How well do first-principles methods describe KGdPdO3 (C2/m)?

Volume. Calculations give 15.65 Å³/atom with PET-OMat-S (machine-learned potential), 14.82 Å³/atom with DFT-PBEsol, 15.17 Å³/atom with DFT-HSE06, 14.8 Å³/atom with r2SCAN+rVV10, 15.67 Å³/atom with PBE+U and 15.08 Å³/atom with DFT-r2SCAN. Experiment gives 15.04 Å³/atom (294 K, diffraction).